Relaxed structures from a DFT study of interstitial Fe in GaSb (F-43m)

They can include metastable forms and reference structures, such as a clean host or a free molecule. Learned potentials proposed many of the starting structures, and made any amorphous part.

A periodic cell (FeGa27Sb27, charge +1, net moment 3 μB), relaxed in DD-RSH-CAM with forces of up to 0.10 eV/Å left:
55
Lattice="9.157 0 -9.157 0 9.157 -9.157 9.157 9.157 0" pbc="T T T"
Sb 10.656 10.663 -16.792
Sb 13.737 13.73 -16.791
Sb 16.784 16.765 -16.783
Ga 12.216 15.251 -15.262
Ga 15.264 18.293 -15.259
Ga 9.158 12.18 -15.226
Sb 10.706 7.59 -13.72
Sb 7.627 10.657 -13.724
Sb 13.748 10.708 -13.743
Sb 10.694 13.725 -13.742
Sb 16.795 13.731 -13.735
Sb 13.739 16.774 -13.737
Ga 9.18 9.144 -12.206
Ga 6.116 12.2 -12.2
Ga 12.206 12.204 -12.202
Ga 9.176 15.224 -12.193
Ga 15.268 15.254 -12.214
Ga 12.218 18.296 -12.215
Ga 12.091 5.976 -12.087
Sb 7.648 7.612 -10.694
Sb 13.72 7.588 -10.7
Sb 4.583 10.666 -10.691
Sb 10.693 10.674 -10.688
Sb 16.789 10.664 -10.653
Sb 7.643 13.716 -10.681
Sb 13.746 13.727 -10.693
Sb 10.696 16.773 -10.692
Sb 10.597 4.473 -10.597
Ga 12.207 9.141 -9.172
Ga 6.139 9.159 -9.18
Ga 9.168 12.188 -9.163
Ga 15.226 12.181 -9.154
Ga 6.119 15.233 -9.166
Ga 12.198 15.224 -9.172
Ga 9.159 18.261 -9.158
Ga 9.12 6.092 -9.116
Ga 3.081 12.161 -9.128
Sb 4.586 7.62 -7.684
Sb 7.617 4.52 -7.617
Sb 10.693 7.61 -7.641
Sb 7.644 10.675 -7.64
Sb 13.727 10.655 -7.624
Sb 10.683 13.717 -7.639
Ga 6.14 6.083 -6.137
Ga 3.063 9.172 -6.143
Ga 9.18 9.156 -6.132
Ga 6.133 12.211 -6.128
Ga 12.205 12.2 -6.114
Ga 9.17 15.236 -6.116
Fe 4.554 7.548 -4.56
Sb 7.683 7.617 -4.581
Sb 10.694 10.667 -4.582
Sb 4.548 4.575 -4.545
Ga 6.142 9.166 -3.057
Ga 9.13 12.159 -3.078

A periodic cell (FeGa27Sb27, charge +4), relaxed in DD-RSH-CAM:
55
Lattice="9.157 0 -9.157 0 9.157 -9.157 9.157 9.157 0" pbc="T T T"
Sb 10.664 10.678 -16.79
Sb 13.724 13.735 -16.784
Sb 16.783 16.787 -16.787
Ga 9.153 6.147 -15.272
Ga 12.185 9.199 -15.264
Sb 10.687 7.628 -13.732
Sb 7.61 10.683 -13.723
Sb 13.724 10.724 -13.724
Sb 10.677 13.73 -13.725
Fe 13.714 13.72 -13.71
Sb 16.779 13.731 -13.729
Sb 13.722 16.77 -13.722
Ga 9.151 3.052 -12.184
Ga 12.205 6.13 -12.209
Ga 9.15 9.175 -12.242
Ga 15.263 9.198 -12.187
Ga 6.169 6.19 -12.127
Ga 12.109 12.17 -12.1
Sb 10.685 4.574 -10.69
Sb 13.729 7.626 -10.69
Sb 4.565 10.685 -10.69
Sb 16.784 10.678 -10.664
Sb 7.619 13.73 -10.683
Sb 13.727 13.736 -10.664
Sb 10.662 16.791 -10.663
Sb 7.677 7.675 -10.616
Sb 10.626 10.621 -10.619
Ga 12.181 3.053 -9.156
Ga 15.274 6.144 -9.16
Ga 6.044 9.176 -9.151
Ga 9.142 0.022 -9.145
Ga 6.114 3.05 -9.136
Ga 3.02 6.149 -9.136
Ga 9.148 6.067 -9.147
Ga 12.25 9.174 -9.142
Ga 9.146 12.259 -9.146
Sb 10.615 7.673 -7.675
Sb 7.658 10.625 -7.67
Sb 7.608 4.576 -7.604
Sb 4.564 7.629 -7.603
Sb 13.728 10.681 -7.602
Sb 10.677 13.729 -7.614
Ga 12.133 6.196 -6.174
Ga 6.186 12.179 -6.186
Ga 6.115 0.008 -6.108
Ga 9.143 3.05 -6.111
Ga 3.048 3.082 -6.09
Ga 6.089 6.133 -6.084
Ga 9.144 9.178 -6.052
Sb 4.569 4.575 -4.569
Sb 7.607 7.629 -4.562
Sb 10.682 10.685 -4.571
Ga 3.019 0.014 -3.025
Ga 6.091 3.081 -3.046
Ga 9.145 6.146 -3.026

A periodic cell (FeGa27Sb27, charge -2, net moment 2 μB), relaxed in DD-RSH-CAM:
55
Lattice="9.157 0 -9.157 0 9.157 -9.157 9.157 9.157 0" pbc="T T T"
Sb 10.738 10.652 -16.86
Sb 13.87 13.668 -16.916
Sb 16.88 16.77 -16.872
Ga 12.317 15.172 -15.394
Ga 15.384 18.301 -15.373
Ga 14.346 13.079 -14.373
Sb 16.926 13.572 -13.961
Sb 10.706 7.613 -13.773
Sb 7.665 10.658 -13.755
Sb 10.586 13.681 -13.76
Sb 13.811 16.906 -13.825
Sb 13.692 10.619 -13.68
Fe 12.923 14.563 -12.907
Ga 15.397 15.093 -12.389
Ga 3.123 9.145 -12.261
Ga 9.15 9.085 -12.219
Ga 6.126 12.169 -12.214
Ga 12.13 12.057 -12.115
Sb 7.57 7.571 -10.755
Sb 10.814 16.68 -10.792
Sb 10.707 4.561 -10.717
Sb 13.771 7.618 -10.712
Sb 4.631 10.622 -10.68
Sb 16.863 10.658 -10.732
Sb 7.686 13.693 -10.702
Sb 10.582 10.6 -10.592
Sb 13.761 13.667 -10.566
Ga 9.266 18.23 -9.274
Ga 6.202 2.967 -9.152
Ga 9.187 6.135 -9.216
Ga 12.221 9.102 -9.159
Ga 3.106 12.191 -9.213
Ga 6.173 15.245 -9.236
Ga 3.115 6.075 -9.113
Ga 6.276 9.205 -9.101
Ga 9.056 12.096 -9.047
Sb 7.669 4.602 -7.662
Sb 4.638 7.66 -7.654
Sb 13.764 10.65 -7.656
Sb 10.716 13.687 -7.682
Sb 10.702 7.609 -7.612
Sb 7.412 10.893 -7.404
Ga 9.101 9.223 -6.253
Ga 9.162 2.97 -6.2
Ga 9.239 15.233 -6.175
Ga 6.123 6.099 -6.113
Ga 3.084 9.144 -6.128
Ga 12.225 12.165 -6.117
Sb 4.607 4.541 -4.601
Sb 7.666 7.66 -4.627
Sb 10.703 10.614 -4.614
Ga 3.081 6.083 -3.083
Ga 9.125 6.085 -3.095
Ga 6.137 9.141 -3.079
Ga 9.215 12.184 -3.115

A periodic cell (FeGa27Sb27, charge -4), relaxed in DD-RSH-CAM with forces of up to 0.23 eV/Å left:
55
Lattice="9.157 0 -9.157 0 9.157 -9.157 9.157 9.157 0" pbc="T T T"
Sb 13.885 13.801 -17.158
Sb 10.775 10.782 -16.791
Sb 16.869 16.857 -16.809
Ga 6.151 9.198 -15.248
Ga 12.711 14.874 -15.018
Ga 14.748 13.008 -14.819
Sb 10.742 7.792 -13.723
Sb 7.736 10.687 -13.706
Sb 13.879 10.772 -13.738
Sb 10.628 13.842 -13.699
Sb 16.963 13.961 -13.743
Sb 13.928 16.795 -13.64
Ga 11.192 11.166 -13.187
Fe 13.15 13.372 -12.881
Ga 6.158 12.233 -12.229
Ga 15.031 14.81 -12.095
Ga 9.019 8.986 -12.049
Sb 13.769 7.755 -10.75
Sb 10.683 4.657 -10.748
Sb 7.418 7.41 -10.67
Sb 4.675 10.642 -10.705
Sb 16.846 10.833 -10.71
Sb 7.743 13.743 -10.71
Sb 10.764 16.876 -10.669
Sb 10.554 10.576 -10.591
Sb 12.898 13.021 -10.392
Ga 15.18 12.361 -9.267
Ga 9.215 0.118 -9.18
Ga 3.189 6.11 -9.232
Ga 9.233 6.231 -9.107
Ga 12.168 9.112 -9.083
Ga 6.305 9.213 -9.074
Ga 9.119 12.133 -9.031
Sb 7.637 4.628 -7.689
Sb 4.649 7.678 -7.677
Sb 13.825 10.677 -7.67
Sb 10.749 13.792 -7.695
Sb 10.923 7.441 -7.436
Sb 7.51 10.875 -7.385
Ga 9.198 9.132 -6.314
Ga 12.249 12.207 -6.182
Ga 9.177 3.129 -6.127
Ga 6.144 6.148 -6.123
Ga 0.181 6.187 -6.149
Ga 3.186 9.255 -6.11
Sb 10.719 10.65 -4.673
Sb 4.61 4.588 -4.617
Sb 7.692 7.693 -4.617
Ga 9.225 12.246 -3.19
Ga 3.126 0.02 -3.13
Ga 3.104 6.164 -3.107
Ga 6.209 9.244 -3.086
Ga 9.177 6.219 -3.022
Ga 3.092 3.064 -0.155
Ga 6.26 6.254 -0.2

A periodic cell (FeGa27Sb27, charge -4, net moment 4 μB), relaxed in DD-RSH-CAM with forces of up to 0.12 eV/Å left:
55
Lattice="9.157 0 -9.157 0 9.157 -9.157 9.157 9.157 0" pbc="T T T"
Sb 13.88 13.817 -17.131
Sb 10.763 10.751 -16.818
Sb 16.865 16.857 -16.832
Ga 6.113 9.113 -15.221
Ga 12.66 14.966 -15.075
Ga 14.784 13.028 -14.804
Sb 10.688 7.736 -13.754
Sb 13.825 10.753 -13.793
Sb 10.576 13.789 -13.799
Sb 7.679 10.653 -13.72
Sb 16.952 14.025 -13.696
Sb 13.969 16.715 -13.548
Ga 11.085 11.044 -13.26
Fe 13.068 13.347 -12.819
Ga 6.152 12.233 -12.228
Ga 9.057 9.032 -12.048
Ga 15.087 14.736 -11.88
Sb 13.763 7.754 -10.767
Sb 16.854 10.825 -10.76
Sb 10.678 4.665 -10.744
Sb 7.443 7.503 -10.653
Sb 4.665 10.66 -10.689
Sb 7.753 13.743 -10.727
Sb 10.77 16.868 -10.716
Sb 10.605 10.626 -10.605
Sb 12.958 13.014 -10.183
Ga 6.125 3.155 -9.223
Ga 3.207 6.184 -9.215
Ga 9.239 6.263 -9.122
Ga 12.188 9.132 -9.099
Ga 6.34 9.285 -9.053
Ga 9.132 12.148 -9.039
Sb 7.663 4.657 -7.687
Sb 4.693 7.712 -7.674
Sb 10.791 13.785 -7.726
Sb 13.848 10.654 -7.643
Sb 10.915 7.488 -7.451
Sb 7.527 10.938 -7.353
Ga 9.2 9.168 -6.307
Ga 9.111 3.05 -6.168
Ga 0.147 6.133 -6.204
Ga 12.267 12.204 -6.192
Ga 6.148 6.146 -6.112
Ga 3.145 9.19 -6.122
Sb 10.736 10.664 -4.671
Sb 4.609 4.59 -4.617
Sb 7.697 7.712 -4.62
Ga 9.228 12.269 -3.217
Ga 3.157 0.025 -3.147
Ga 3.09 6.168 -3.118
Ga 9.191 6.197 -3.068
Ga 6.174 9.255 -3.112
Ga 6.254 6.251 -0.213
Ga 0.054 0.107 -0.065
Ga 3.083 3.084 -0.138

A periodic cell (FeGa27Sb27, charge -3, net moment 1 μB), relaxed in DD-RSH-CAM with forces of up to 0.12 eV/Å left:
55
Lattice="9.157 0 -9.157 0 9.157 -9.157 9.157 9.157 0" pbc="T T T"
Sb 10.733 10.638 -16.855
Sb 13.884 13.668 -16.899
Sb 16.878 16.769 -16.879
Ga 12.285 15.171 -15.408
Ga 15.346 18.238 -15.354
Ga 14.322 13.08 -14.337
Sb 16.925 13.564 -13.98
Sb 10.509 13.756 -13.874
Sb 10.705 7.617 -13.773
Sb 7.637 10.617 -13.76
Sb 13.784 16.877 -13.781
Sb 13.686 10.604 -13.655
Fe 12.89 14.553 -12.891
Ga 15.425 15.095 -12.37
Ga 3.12 9.154 -12.254
Ga 9.183 9.118 -12.205
Ga 6.131 12.16 -12.213
Ga 12.178 12.201 -12.157
Sb 7.6 7.585 -10.761
Sb 10.835 16.651 -10.809
Sb 10.706 4.548 -10.714
Sb 13.771 7.616 -10.702
Sb 4.623 10.631 -10.672
Sb 16.857 10.641 -10.73
Sb 7.69 13.685 -10.697
Sb 10.638 10.68 -10.642
Sb 13.878 13.778 -10.514
Ga 9.283 18.205 -9.291
Ga 9.175 6.117 -9.211
Ga 12.205 9.125 -9.186
Ga 3.11 12.195 -9.187
Ga 6.169 15.228 -9.234
Ga 3.126 6.069 -9.092
Ga 6.283 9.204 -9.11
Ga 9.073 12.083 -9.055
Ga 15.335 12.094 -9.147
Sb 7.654 4.566 -7.667
Sb 4.642 7.672 -7.653
Sb 10.714 13.684 -7.672
Sb 10.699 7.616 -7.638
Sb 13.755 10.621 -7.637
Sb 7.417 10.893 -7.409
Ga 9.105 9.219 -6.258
Ga 9.129 2.934 -6.198
Ga 9.234 15.232 -6.173
Ga 6.128 6.096 -6.123
Ga 3.099 9.147 -6.115
Ga 12.223 12.156 -6.113
Sb 4.609 4.539 -4.6
Sb 7.673 7.655 -4.632
Sb 10.694 10.617 -4.606
Ga 3.079 6.084 -3.079
Ga 9.119 6.07 -3.104
Ga 6.134 9.122 -3.088
Ga 9.195 12.184 -3.115

A periodic cell (FeGa27Sb27, charge -3, net moment 3 μB), relaxed in DD-RSH-CAM with forces of up to 0.12 eV/Å left:
55
Lattice="9.157 0 -9.157 0 9.157 -9.157 9.157 9.157 0" pbc="T T T"
Ga 15.317 15.311 -18.293
Sb 10.621 10.522 -17.001
Sb 13.841 13.671 -16.888
Sb 16.915 16.889 -16.888
Ga 9.185 12.041 -15.405
Ga 12.271 15.166 -15.366
Ga 15.359 18.297 -15.368
Ga 14.279 13.107 -14.314
Sb 16.902 13.543 -13.981
Sb 10.708 7.64 -13.765
Sb 7.642 10.67 -13.753
Sb 10.551 13.612 -13.809
Sb 13.806 16.894 -13.83
Sb 13.664 10.61 -13.665
Fe 12.846 14.616 -12.843
Ga 15.352 15.051 -12.398
Ga 9.156 3.057 -12.21
Ga 9.136 9.1 -12.212
Ga 15.32 9.214 -12.188
Ga 6.16 12.235 -12.186
Ga 12.104 12.055 -12.1
Sb 11.248 16.309 -11.204
Sb 7.554 7.551 -10.776
Sb 10.712 4.583 -10.703
Sb 13.78 7.66 -10.683
Sb 4.651 10.688 -10.659
Sb 10.544 10.617 -10.56
Sb 16.961 10.591 -10.622
Sb 7.669 13.771 -10.643
Sb 13.798 13.603 -10.549
Ga 9.474 17.84 -9.581
Ga 9.169 6.136 -9.202
Ga 15.371 12.06 -9.157
Ga 3.056 12.18 -9.159
Ga 3.165 6.036 -9.073
Ga 12.207 9.134 -9.137
Ga 6.274 9.197 -9.121
Ga 9.04 12.144 -9.016
Sb 7.669 4.568 -7.659
Sb 10.683 7.627 -7.6
Sb 4.644 7.674 -7.64
Sb 13.741 10.68 -7.616
Sb 10.674 13.759 -7.641
Sb 7.393 10.889 -7.409
Ga 3.043 9.195 -6.168
Ga 9.099 9.25 -6.23
Ga 3.044 3.08 -6.103
Ga 0 6.146 -6.145
Ga 6.158 6.12 -6.113
Sb 4.622 4.585 -4.587
Sb 7.664 7.693 -4.597
Sb 10.671 10.691 -4.602
Ga 3.167 0.111 -3.143
Ga 3.091 6.127 -3.06
Ga 9.107 6.057 -3.126

A periodic cell (FeGa27Sb27, charge +2, net moment 2 μB), relaxed in DD-RSH-CAM:
55
Lattice="9.157 0 -9.157 0 9.157 -9.157 9.157 9.157 0" pbc="T T T"
Sb 10.683 10.682 -16.796
Sb 13.75 13.728 -16.826
Sb 16.796 16.797 -16.797
Ga 12.207 9.179 -15.271
Sb 10.695 7.626 -13.746
Sb 7.635 10.697 -13.737
Sb 13.717 10.701 -13.718
Sb 10.691 13.712 -13.713
Fe 13.704 13.702 -13.685
Sb 16.83 13.73 -13.748
Sb 13.741 16.847 -13.741
Ga 6.125 6.138 -12.224
Ga 9.129 9.13 -12.243
Ga 15.272 9.178 -12.207
Ga 9.169 15.279 -12.198
Ga 12.092 12.113 -12.097
Sb 10.694 4.577 -10.695
Sb 7.631 7.615 -10.667
Sb 13.746 7.626 -10.696
Sb 4.586 10.693 -10.69
Sb 16.795 10.682 -10.683
Sb 7.641 13.732 -10.686
Sb 13.709 13.709 -10.692
Sb 10.687 16.798 -10.687
Sb 10.609 10.582 -10.611
Ga 6.117 3.056 -9.167
Ga 9.158 6.081 -9.16
Ga 6.071 9.146 -9.167
Ga 12.198 15.278 -9.168
Ga 12.242 9.13 -9.129
Ga 9.134 12.214 -9.133
Sb 7.625 4.572 -7.626
Sb 4.567 7.619 -7.626
Sb 10.666 7.612 -7.633
Sb 7.638 10.619 -7.64
Sb 13.735 10.696 -7.636
Sb 10.686 13.731 -7.642
Ga 6.163 12.195 -6.158
Ga 6.132 0.035 -6.131
Ga 3.056 3.072 -6.108
Ga 9.168 3.057 -6.118
Ga 0.016 6.131 -6.132
Ga 6.104 6.113 -6.104
Ga 12.224 6.14 -6.124
Ga 9.168 9.145 -6.074
Sb 4.582 4.579 -4.583
Sb 7.625 7.618 -4.569
Sb 10.688 10.691 -4.587
Ga 6.109 3.074 -3.056
Ga 3.061 6.114 -3.061
Ga 3.039 0.033 -3.039
Ga 0.012 3.047 -3.039
Ga 0.005 0.011 -0.005
Ga 3.04 3.048 -0.011
Ga 6.131 6.13 -0.015

A periodic cell (FeGa27Sb27, charge +2, net moment 4 μB), relaxed in DD-RSH-CAM:
55
Lattice="9.157 0 -9.157 0 9.157 -9.157 9.157 9.157 0" pbc="T T T"
Sb 10.677 10.677 -16.802
Sb 13.739 13.732 -16.8
Sb 16.795 16.8 -16.796
Sb 10.69 7.625 -13.739
Sb 7.629 10.701 -13.734
Sb 13.727 10.677 -13.729
Sb 10.682 13.727 -13.733
Fe 13.717 13.707 -13.707
Sb 16.803 13.734 -13.74
Sb 13.739 16.831 -13.739
Ga 9.144 9.141 -12.255
Ga 6.166 6.184 -12.163
Ga 9.16 15.279 -12.189
Ga 12.109 12.108 -12.109
Sb 10.696 4.583 -10.697
Sb 13.74 7.624 -10.691
Sb 4.585 10.703 -10.693
Sb 16.799 10.678 -10.679
Sb 7.633 13.738 -10.688
Sb 13.73 13.725 -10.679
Sb 10.685 16.799 -10.686
Sb 7.677 7.668 -10.626
Sb 10.619 10.607 -10.62
Ga 6.133 3.025 -9.154
Ga 9.159 6.045 -9.159
Ga 6.053 9.149 -9.16
Ga 12.187 15.281 -9.158
Ga 9.161 18.305 -9.163
Ga 12.256 9.141 -9.145
Ga 9.145 12.232 -9.145
Sb 10.628 7.665 -7.679
Sb 7.665 10.621 -7.668
Sb 7.622 4.58 -7.622
Sb 4.572 7.622 -7.623
Sb 13.734 10.699 -7.628
Sb 10.686 13.737 -7.633
Ga 12.163 6.188 -6.166
Ga 6.184 12.137 -6.178
Ga 6.136 0.021 -6.133
Ga 9.157 3.027 -6.132
Ga 3.059 3.066 -6.104
Ga 0.009 6.127 -6.133
Ga 6.101 6.102 -6.1
Ga 9.162 9.148 -6.056
Ga 3.029 9.152 -6.128
Sb 4.581 4.586 -4.582
Sb 7.624 7.622 -4.574
Sb 10.691 10.702 -4.586
Ga 6.105 3.067 -3.059
Ga 3.062 6.103 -3.061
Ga 3.032 0.021 -3.032
Ga 0.01 3.028 -3.03
Ga 6.128 9.151 -3.03
Ga 3.031 3.028 -0.009
Ga 6.133 6.124 -0.008

A periodic cell (FeGa27Sb27, charge +4, net moment 4 μB), relaxed in DD-RSH-CAM:
55
Lattice="9.157 0 -9.157 0 9.157 -9.157 9.157 9.157 0" pbc="T T T"
Sb 10.672 10.672 -16.779
Sb 13.722 13.735 -16.789
Sb 16.787 16.788 -16.782
Ga 9.158 6.142 -15.271
Ga 12.189 9.182 -15.259
Sb 10.686 7.62 -13.727
Sb 7.608 10.688 -13.724
Sb 13.726 10.697 -13.722
Sb 10.662 13.734 -13.727
Fe 13.706 13.737 -13.746
Sb 16.799 13.732 -13.722
Sb 13.723 16.802 -13.727
Ga 9.143 9.171 -12.251
Ga 9.156 3.048 -12.177
Ga 12.209 6.131 -12.202
Ga 15.268 9.188 -12.183
Ga 6.159 6.195 -12.134
Ga 12.113 12.162 -12.098
Sb 10.688 4.574 -10.685
Sb 13.732 7.625 -10.683
Sb 4.567 10.689 -10.688
Sb 16.788 10.671 -10.661
Sb 7.616 13.735 -10.678
Sb 10.668 16.787 -10.662
Sb 7.671 7.674 -10.619
Sb 10.618 10.621 -10.629
Sb 13.727 13.731 -10.65
Ga 12.181 3.05 -9.152
Ga 9.14 6.062 -9.153
Ga 15.273 6.145 -9.152
Ga 6.036 9.171 -9.15
Ga 12.248 9.18 -9.151
Ga 9.153 0.019 -9.141
Ga 6.117 3.048 -9.136
Ga 3.022 6.141 -9.133
Ga 9.144 12.262 -9.148
Sb 10.601 7.684 -7.694
Sb 7.659 10.622 -7.677
Sb 7.61 4.574 -7.604
Sb 4.565 7.619 -7.604
Sb 13.723 10.687 -7.608
Sb 10.677 13.726 -7.614
Ga 12.116 6.226 -6.175
Ga 6.194 12.163 -6.178
Ga 6.117 0.023 -6.116
Ga 9.143 3.05 -6.111
Ga 3.047 3.084 -6.088
Ga 6.093 6.131 -6.084
Ga 9.141 9.181 -6.05
Sb 4.57 4.577 -4.566
Sb 7.612 7.625 -4.562
Sb 10.682 10.686 -4.571
Ga 3.018 0.024 -3.021
Ga 6.095 3.086 -3.043
Ga 9.144 6.145 -3.022

A periodic cell (FeGa27Sb27, net moment 4 μB), relaxed in DD-RSH-CAM with forces of up to 0.16 eV/Å left:
55
Lattice="9.157 0 -9.157 0 9.157 -9.157 9.157 9.157 0" pbc="T T T"
Sb 10.684 10.706 -16.788
Sb 13.774 13.723 -16.812
Sb 16.798 16.807 -16.789
Ga 12.221 9.2 -15.251
Ga 12.241 15.236 -15.237
Sb 16.823 13.721 -13.774
Sb 10.695 7.654 -13.741
Sb 7.635 10.692 -13.727
Sb 13.734 10.774 -13.735
Fe 13.723 13.644 -13.741
Sb 10.662 13.723 -13.703
Sb 13.73 16.861 -13.741
Ga 15.206 15.21 -12.263
Ga 12.215 6.12 -12.212
Ga 9.117 9.11 -12.216
Ga 15.257 9.203 -12.216
Ga 12.096 12.136 -12.099
Sb 10.69 4.593 -10.69
Sb 7.589 7.569 -10.723
Sb 13.745 7.654 -10.694
Sb 4.59 10.691 -10.677
Sb 16.793 10.707 -10.68
Sb 7.638 13.744 -10.681
Sb 13.691 13.719 -10.65
Sb 10.682 16.808 -10.673
Sb 10.604 10.586 -10.61
Ga 9.16 0.023 -9.155
Ga 9.15 6.102 -9.165
Ga 6.101 9.115 -9.191
Ga 9.158 12.208 -9.154
Ga 6.105 3.055 -9.149
Ga 3.038 6.125 -9.136
Ga 12.218 9.12 -9.125
Sb 7.708 10.588 -7.7
Sb 7.624 4.593 -7.626
Sb 10.7 7.588 -7.617
Sb 4.574 7.655 -7.619
Sb 13.728 10.689 -7.635
Sb 10.682 13.74 -7.631
Ga 6.215 12.14 -6.212
Ga 6.121 0.03 -6.12
Ga 3.056 3.06 -6.103
Ga 9.149 3.057 -6.107
Ga 0.02 6.124 -6.118
Ga 6.103 6.12 -6.099
Ga 9.194 9.117 -6.095
Sb 4.58 4.591 -4.578
Sb 7.622 7.652 -4.57
Sb 10.683 10.689 -4.586
Ga 0.013 3.054 -3.053
Ga 6.106 3.063 -3.051
Ga 3.039 0.031 -3.036
Ga 9.151 6.13 -3.035
Ga 3.052 3.057 -0.007
Ga 6.125 6.132 -0.012

A periodic cell (FeGa27Sb27, charge -1, net moment 1 μB), relaxed in DD-RSH-CAM:
55
Lattice="9.157 0 -9.157 0 9.157 -9.157 9.157 9.157 0" pbc="T T T"
Sb 13.733 13.765 -16.952
Sb 10.72 10.614 -16.878
Sb 16.88 16.758 -16.872
Ga 6.236 9.136 -15.374
Ga 9.181 12.122 -15.367
Ga 14.669 12.804 -14.692
Sb 10.712 7.633 -13.754
Sb 7.663 10.673 -13.762
Sb 10.65 13.671 -13.782
Sb 16.947 13.73 -13.768
Sb 13.794 16.859 -13.843
Sb 13.663 10.609 -13.652
Fe 13.049 14.43 -13.022
Ga 6.231 6.062 -12.259
Ga 12.268 18.268 -12.27
Ga 9.152 9.123 -12.222
Ga 6.12 12.173 -12.225
Ga 12.114 12.047 -12.094
Sb 10.817 16.653 -10.8
Sb 10.707 4.572 -10.709
Sb 7.609 7.65 -10.674
Sb 13.752 7.64 -10.71
Sb 4.619 10.618 -10.709
Sb 16.876 10.621 -10.711
Sb 7.67 13.697 -10.713
Sb 10.552 10.628 -10.563
Sb 13.771 13.645 -10.608
Ga 9.274 18.177 -9.285
Ga 6.215 2.957 -9.158
Ga 9.177 6.113 -9.195
Ga 12.22 9.141 -9.156
Ga 3.075 12.147 -9.232
Ga 3.115 6.049 -9.139
Ga 6.212 9.234 -9.068
Ga 9.019 12.147 -9.023
Sb 7.665 4.59 -7.654
Sb 4.623 7.627 -7.656
Sb 10.716 13.685 -7.667
Sb 10.637 7.679 -7.64
Sb 13.77 10.662 -7.644
Sb 7.381 10.908 -7.388
Ga 12.218 6.097 -6.256
Ga 0.094 6.096 -6.165
Ga 9.056 9.247 -6.204
Ga 6.122 6.091 -6.111
Ga 3.081 9.134 -6.146
Ga 12.231 12.172 -6.109
Sb 4.6 4.553 -4.593
Sb 7.668 7.63 -4.612
Sb 10.706 10.62 -4.614
Ga 3.08 6.093 -3.076
Ga 9.155 6.053 -3.108
Ga 6.151 9.133 -3.075
Ga 9.228 12.151 -3.075
Ga 6.165 6.103 -0.09

A periodic cell (FeGa27Sb27, charge -1, net moment 3 μB), relaxed in DD-RSH-CAM:
55
Lattice="9.157 0 -9.157 0 9.157 -9.157 9.157 9.157 0" pbc="T T T"
Sb 13.846 13.69 -16.905
Sb 16.872 16.725 -16.872
Sb 10.751 10.638 -16.839
Ga 6.236 9.152 -15.381
Ga 12.312 15.226 -15.393
Ga 14.372 13.066 -14.385
Sb 16.925 13.616 -13.91
Sb 10.701 7.592 -13.763
Sb 7.673 10.653 -13.753
Sb 10.609 13.674 -13.762
Sb 13.802 16.922 -13.818
Sb 13.715 10.598 -13.696
Fe 12.944 14.542 -12.919
Ga 15.386 15.143 -12.372
Ga 9.155 9.078 -12.213
Ga 6.129 12.179 -12.225
Ga 12.163 12.044 -12.137
Sb 16.847 10.63 -10.75
Sb 10.774 16.731 -10.76
Sb 10.696 4.557 -10.708
Sb 7.57 7.594 -10.724
Sb 13.759 7.594 -10.71
Sb 4.64 10.643 -10.674
Sb 7.704 13.681 -10.715
Sb 10.596 10.604 -10.61
Sb 13.76 13.656 -10.574
Ga 6.172 15.219 -9.257
Ga 6.212 2.957 -9.157
Ga 9.179 6.128 -9.21
Ga 12.216 9.097 -9.169
Ga 3.099 12.198 -9.204
Ga 9.239 18.263 -9.23
Ga 3.102 6.087 -9.129
Ga 6.266 9.227 -9.083
Ga 9.065 12.085 -9.06
Sb 7.669 4.582 -7.664
Sb 4.643 7.648 -7.662
Sb 13.763 10.643 -7.67
Sb 10.723 13.676 -7.702
Sb 10.674 7.63 -7.62
Sb 7.41 10.921 -7.406
Ga 9.078 9.238 -6.253
Ga 9.167 2.968 -6.198
Ga 9.258 15.212 -6.179
Ga 6.122 6.087 -6.119
Ga 3.087 9.107 -6.114
Ga 12.235 12.173 -6.129
Sb 4.607 4.54 -4.607
Sb 7.675 7.637 -4.639
Sb 10.692 10.631 -4.638
Ga 3.104 0.041 -3.093
Ga 3.076 6.064 -3.081
Ga 9.148 6.089 -3.09
Ga 6.131 9.093 -3.084
Ga 9.215 12.179 -3.108

A periodic cell (FeGa27Sb27, net moment 2 μB), relaxed in DD-RSH-CAM:
55
Lattice="9.157 0 -9.157 0 9.157 -9.157 9.157 9.157 0" pbc="T T T"
Sb 10.683 10.686 -16.79
Sb 13.745 13.728 -16.818
Sb 16.797 16.79 -16.792
Ga 12.22 9.173 -15.263
Ga 9.175 12.213 -15.263
Sb 16.818 13.728 -13.752
Sb 10.691 7.648 -13.743
Sb 7.641 10.696 -13.738
Sb 13.736 10.727 -13.734
Sb 10.701 13.731 -13.719
Fe 13.684 13.733 -13.678
Sb 13.738 16.858 -13.742
Ga 6.122 6.125 -12.23
Ga 9.135 9.13 -12.224
Ga 9.172 15.273 -12.208
Ga 12.101 12.082 -12.1
Sb 10.688 4.582 -10.69
Sb 7.628 7.619 -10.68
Sb 13.744 7.644 -10.696
Sb 4.586 10.687 -10.678
Sb 16.792 10.687 -10.683
Sb 7.642 13.744 -10.693
Sb 13.72 13.734 -10.698
Sb 10.683 16.796 -10.678
Sb 10.594 10.604 -10.589
Ga 9.157 0.004 -9.158
Ga 9.152 6.082 -9.158
Ga 6.101 9.14 -9.16
Ga 15.262 12.212 -9.174
Ga 12.208 15.262 -9.166
Ga 12.226 9.13 -9.135
Ga 9.139 12.21 -9.139
Sb 7.664 10.648 -7.657
Sb 7.629 4.574 -7.627
Sb 4.577 7.634 -7.63
Sb 10.672 7.624 -7.637
Sb 13.741 10.694 -7.642
Sb 10.692 13.741 -7.641
Ga 6.126 0.024 -6.125
Ga 3.054 3.051 -6.106
Ga 0.02 6.105 -6.117
Ga 6.104 6.104 -6.106
Ga 12.219 6.132 -6.128
Ga 9.164 9.14 -6.102
Ga 6.136 12.17 -6.143
Sb 4.58 4.58 -4.58
Sb 7.631 7.63 -4.579
Sb 10.68 10.684 -4.583
Ga 6.107 3.054 -3.052
Ga 3.055 6.111 -3.058
Ga 6.112 9.173 -3.062
Ga 3.039 0.02 -3.036
Ga 0.007 3.043 -3.047
Ga 3.042 3.042 -0.009
Ga 6.12 6.114 -0.014
